Within r²SCAN, a neutral Ge vacancy (next to 1 Mo, 5 Si and 4 W) in WMoGe2Si2 (P4mm) (24-atom cell, from the pure elements) is found to have a formation energy of 2.19 eV.

Within GGA-PBE, NiCu3 (Cmmm) is found to have a DOS within ~0.4 eV of E<sub>F</sub> of 0.553 states/eV per atom.

A neutral Si vacancy (site 4 of 4) in Ti8Si5Ge3 (P2/m) (32-atom cell) was studied in GGA-PBE, where its DOS within ~0.4 eV of E<sub>F</sub> equals 0.652 states/eV per atom.

V<sub>Zr</sub><sup>0</sup> (6-fold site) in ordered Zr<sub>1.5</sub>Hf<sub>1.5</sub>N<sub>4</sub> (Imm2, #44) (28-atom cell, from the pure elements) was studied in GGA-PBE, where its formation energy equals 10.86 eV.

A thin (100)-oriented layer of SnBi (about 9 Å thick, with Pb for the outermost Sn) was studied in GGA-PBE (remark: doubtful), where its DOS within ~0.2 eV of E<sub>F</sub> equals 0.474 states/eV per atom.

Experimentally, TaVO5 (Pnma) has a volume of 16.19 Å³/atom (diffraction). TaVO5 (P21/m) was studied in PET-OMat-S+D3(BJ) (machine-learned potential), where its V/N equals 12.1 Å3/atom.

Experiment gives VB (Cmcm) a = 3.06, b = 8.048, c = 2.972 Å (on the paper's own axes) and a density of 5.6 g/cm³ (orthorhombic, theoretical density). CrB-type VB (Cmcm, #63) was studied in GGA-PBE, where its unit cell dimension a equals 3.045 angstrom, its b equals 8.034 angstrom, its c lattice constant equals 2.966 angstrom, its volumetric mass density equals 5.654 g/cm3, its average nearest-neighbor distance equals 2.011 angstrom and its min. internuclear distance equals 1.789 angstrom.

Y<sub>2</sub>GaSn<sub>2</sub>As (Amm2, #38) was studied in GGA-PBE, where its V/N equals 24.2 Å3/atom.